First-principles data

With r2SCAN meta-GGA, we obtain for CaLu₂O₄ (Pnma) a high-frequency dielectric constant ε_∞ of 4.00, a min. optical phonon freq. (Γ point) of 37 1/cm and a maximum zone-center phonon frequency with LO-TO splitting of 667 1/cm.
Calculations on VRuP (Pnma) with r2SCAN, from the Fermi surface yield an average plasma frequency ω_p of 1.30 eV.
With r2SCAN meta-GGA, we obtain for Mn2Pt4P (I4/mmm) a density of 14.54 g/cm³, an energy relative to the most stable decomposition products of 65 meV/atom, a cohesive energy of 5.26 eV atom⁻¹ and a DOS at E_F of 0.23 per eV per atom.
Calculations on BaTeS₃ (R3m) with r2SCAN meta-GGA yield a formation energy of -0.85 eV atom⁻¹.
With PET-MAD, we obtain for Na₂ZnGeSe₄ (I4̄2m) a temperature derivative of pressure at constant volume and 300 K from a machine-learned interatomic potential of 3.00 MPa/K.
With r2SCAN meta-GGA, we obtain for Hg₇In₄ (P4/mmm) a mean atomic volume of 26.6 Å³ per atom.
Calculations on Ba₃Zr₂Se₃S₄ (I4/mmm) with HSE06 hybrid DFT yield a theoretical smallest direct band-gap energy E_g,dir of 1.26 eV.
Calculations on Ag₂Al (Cmcm) with r2SCAN meta-GGA yield a magnetic moment of 0.00 μB/atom.
Calculations on Pd₂Te₄Se₃ (R3) with r2SCAN+rVV10 yield a mean absorption cross section per unit volume of a small sphere in water at wavelengths from 700 to 1350 nm of 2.2 μm² per μm³ and a mean absorption cross section per unit volume of a small sphere in water at wavelengths from 400 to 700 nm of 11.8 μm² per μm³.
Calculations on CsTa(BO₃)₂ (R3m) with r2SCAN meta-GGA yield a high-frequency dielectric constant ε_∞ of 2.93, a min. optical phonon freq. (Γ point) of 38 1/cm and a maximum zone-center phonon frequency with LO-TO splitting of 1418 1/cm.
With r2SCAN+rVV10, we obtain for KTaNbO5 (Amm2) a magnetic moment of 0.00 μB/atom.
Calculations on Be(OH)F (Cc) with r2SCAN meta-GGA yield a magnetic moment of 0.00 μB/atom.
With r2SCAN+rVV10, we obtain for LiRaBr3 (I4/mcm) a mean atomic volume of 28.5 Å³ per atom.
With the learned potential PET-MAD, at its own relaxed structure and not DFT's, we obtain for Th₃Be₂Ge₃H (P6̄2m) a volume V after geometry optimisation with a machine-learned force field of 19.81 Å³ per atom, a formation energy ΔE_f with structures relaxed and evaluated by a machine-learned interatomic potential of -0.712 eV atom⁻¹ and a ML-potential decomposition energy (negative if stable, all structures relaxed with the same potential) of 9 meV/atom.
Calculations on Rb₂Tl₂I₅Br₃ (P4mm) with r2SCAN, of the electrons alone yield an index of refraction of 2.107.
Calculations on LiMg₂TcN₄ (Pnma) with HSE06 hybrid DFT yield a theoretical smallest direct band-gap energy E_g,dir of 3.08 eV.
Calculations on LiAsP₂O₇ (P2₁/c) with r2SCAN meta-GGA yield a formation energy of -2.08 eV atom⁻¹.
With AMSET (r2SCAN's bands fitted to HSE06's, with spin-orbit coupling), we obtain for GaAlS₂ (P3m1) (temperature: 300, bands: hse06, carriers: holes, doping: 19) a thermoelectric power from AMSET for 10¹⁹ holes/cm³ at 300 K of 308 μV/K, a (S²σ)_max for hole doping (AMSET, T = 300 K) of 8.9 μW/(cm K²) and a dimensionless figure of merit at 300 K, optimized over hole concentration, for an assumed phonon thermal conductivity of 0.23.
Experiment gives NaCuHfSe3 (Pnma) a volume of 22.00 Å³/atom (diffraction). Calculations on NaCuHfSe₃ (Cmcm) with HSE06 hybrid DFT yield a mean atomic volume of 22.1 Å³ per atom.
Calculations on potassium bromate (R3m) with r2SCAN meta-GGA yield a high-frequency dielectric constant ε_∞ of 2.76, a min. optical phonon freq. (Γ point) of 98 1/cm and a maximum zone-center phonon frequency with LO-TO splitting of 840 1/cm.
With r2SCAN+D4, we obtain for SbIO2F4 (C2) a density of 4.66 g/cm³ and an energy relative to the most stable decomposition products of -14 meV/atom.
Calculations on Ir₃AgZn₂Al₂ (P4/mmm) with r2SCAN meta-GGA yield a magnetic moment of 0.00 μB/atom.
Calculations on BeSi₂As₂ (I4̄m2) with PBEsol, at 300 K with vibrations yield a finite-temperature volume V at 300 K (DFT-PBEsol, vibrations included) of 19.13 Å³ per atom.
With r2SCAN+rVV10, we obtain for Hg3Se2Cl2 (P-4m2) a magnetic moment of 0.00 μB/atom.